First-principles data

- MgAuCu2 in P4/mmm, neutral vacancy on the magnesium sublattice, 32-atom cell: HSE06 density of electronic states g(E) within roughly 0.4 eV on either side of the Fermi level 0.251 states/eV per atom
- ordered Mg0.25Zn0.75S (010) in Cm, 9.6 Å film: HSE06 calculated minimum direct band gap 3.851 eV; vs expt.: Mg0.25Zn0.75S (alloy, P63mc): band gap 3.95 eV (film, 300 K, optical transmission)